Simulation summary

compound, space group, system, observed, method, remark, result
monoclinic Bi1 Co1 K3 Mg1 O6, "C2, monoclinic", -, -, HSEsol, -, largest local spin magnetic moment μ_spin 2.703 Bohr magnetons
cubic Al1 Mo2 Ti1, "F-43m, cubic", -, -, PBEsol+DMFT, -, calculated band gap 0.00 eV
trigonal Mo1 Ru3 Ta1 Ti1, "P3m1, trigonal", -, -, r2SCAN, -, ρλ product along [001] 8.780 10⁻¹⁶ Ω m²
tetragonal perovskite barium metaplumbate, -, -1% (100) biaxial strain, -, optPBE-vdW, doubtful: the gap is so narrow that the bands may be crossed or inverted, calculated Eg (direct) 0.078 eV
trigonal Ge3 S2 Se3 Te1, "P3m1, trigonal", at the lattice parameters of Hf3S2Se3Te, -, PBEsol, -, density of states within about 0.2 eV of the Fermi energy 0.440 states/eV per atom
orthorhombic silver dicyanamide, "Cmcm, orthorhombic", -, -, DSH, -, calculated Eg (direct) 6.178 eV
tetragonal In1 Sn2 Y1, "P4/mmm, tetragonal", -, -, HSE06, -, mean atomic volume 25.4 Å^3/atom
tetragonal ordered MgS0.8Te0.2, "I-4m2, tetragonal", +0.75% (001) biaxial strain, -, PBEsol, without LO-TO splitting, highest optical phonon frequency at Γ 374 1/cm
rhombohedral Be1 Cs4 Sb2, "R-3m, rhombohedral", -, -, SG4, without LO-TO splitting, highest optical phonon frequency at Γ 704 1/cm
cubic Ru2 Si1 Zr1, "Fm-3m, cubic", -, -, r2SCAN, without LO-TO splitting, highest optical phonon frequency at Γ 261 1/cm
CoPtCu, Imm2, -, -, PBEsol+SOC, -, net magnetization 0.70 μB/atom
monoclinic ordered SrAl0.5In1.5, "Cm, monoclinic", -, -, PBEsol, -, intrinsic resistivity at 300 K 37.3 uOhm cm
monoclinic Ba2 Ca1 O3, "C2/c, monoclinic", -, -, r2SCAN, without LO-TO splitting, highest optical phonon frequency at Γ 565 1/cm
SrMg2Ti2O7, Imm2, -3% uniaxial strain along [100], -, PBEsol, -, total (electronic + ionic) dielectric constant 53.7
Pb6SeTe5, C2/m, -, -, HSE06, doubtful, electron band mass 0.15 m_e
orthorhombic Al1 In1 Se3 Sr1 Te1, "Aem2, orthorhombic", -, -, PBEsol, -, lowest optical-branch frequency at the BZ center (negative for an imaginary mode) 44.55 1/cm; mean clamped-ion dielectric constant 7.223; n∞ (orientational average) 2.688
ZrTiCu2Si4, P4mm, -, -, LDA, -, mean atomic volume 14.0 Å^3/atom
rhombohedral C3 Ga4, "R-3m, rhombohedral", -, -, evGW0@PBEsol, -, calculated band gap 0.97 eV
cubic trinickel silicide, "Pm-3m, cubic", +2.25% shear deformation between [110] and [001], "unstrained Ni3Si (Pm-3m): band gap 0 eV (metallic, no gap)", HSE12s, -, calculated band gap 0.00 eV
FeV, Pm-3m, -2% biaxial strain in the (001) plane, "unstrained FeV (Pm-3m): ordered moment 0.91 μB (for Fe, ordered alloy, average Fe moment)", r2SCAN, doubtful, density of states within about 0.2 eV of the Fermi energy 0.907 states/eV per atom; average vF 3.672 10⁵ m/s; spin polarisation near the Fermi level 29.27 %; largest local spin magnetic moment μ_spin 2.306 Bohr magnetons; strain energy 7.443 meV per atom; mean biaxial stress (tension positive) -4.639 GPa
Al4N3P, P-43m, +1.5% biaxial strain in the (001) plane, -, MS0, -, strain energy 3.958 meV per atom; mean biaxial stress (tension positive) 3.454 GPa
rhombohedral Mg5 Zn1, "R32, rhombohedral", -, -, PBEsol, -, phonon resistivity ρph perpendicular to c at room temperature 7.966 uOhm cm; phonon-limited electrical resistivity ρc at room temperature 5.989 uOhm cm; EPC constant λ 0.307; electronic mean free path ℓ at room temperature 16.90 nm
trigonal Cl6 Cs2 Ir1 Na1, "P-3m1, trigonal", -, -, PET-OMAD-S (machine-learned potential), -, bulk elastic modulus 8 GPa
tetragonal Ca1 Cu2 Ti1, "P4/mmm, tetragonal", -, -, MS2, -, net magnetization 0.13 μB/atom
Ba2SnPb3O6, P1, -, -, PBEsol, -, formation energy per atom -1.71 eV/atom
monoclinic nickel gallium sulfide, "C2/m, monoclinic", "-4.5% strain along [010], no Poisson relaxation", "unstrained NiGa2S4 (trigonal layered, P-3m1): optical gap 1.5 eV (single crystal, reflectance with Kramers-Kronig analysis)", PBE0, -, calculated band gap 2.54 eV
trigonal ordered In0.5Ga0.5S, "P3m1, trigonal", -, -, r2SCAN, doubtful: it includes the strain energy of another functional's geometry, formation energy per atom -0.71 eV/atom
tetragonal B3 N2 P1, "I-4m2, tetragonal", pressure: 12 GPa, -, GFN1-xTB (tight binding), -, lowest optical-branch frequency at the BZ center (negative for an imaginary mode) 328.2 1/cm
trigonal Mo2 S5 Se1 Ta1, "P3m1, trigonal", -, -, PBEsol, -, density of states within about 0.2 eV of the Fermi energy 0.272 states/eV per atom
trigonal C3 Hf1 Zr2, "P3m1, trigonal", "(0001) biaxial strain, ε∥ = +1.6%, ε⊥ = 0", -, SevenNet-l3i5 (machine-learned potential), -, lowest optical-branch frequency at the BZ center (negative for an imaginary mode) 78.79 1/cm
hexagonal Au2 Ba1 Ga2 Hf1, "P-6m2, hexagonal", -, -, PBEsol, -, density of states within about 0.2 eV of the Fermi energy 0.502 states/eV per atom; G_Hill 37.70 GPa; Hill Young's modulus EH 98.08 GPa; C11 175.8 GPa; C12 87.93 GPa; C13 34.15 GPa
cubic Mg1 Ni4 Ti1, "F-43m, cubic", -, -, PBEsol, -, formation energy per atom -0.33 eV/atom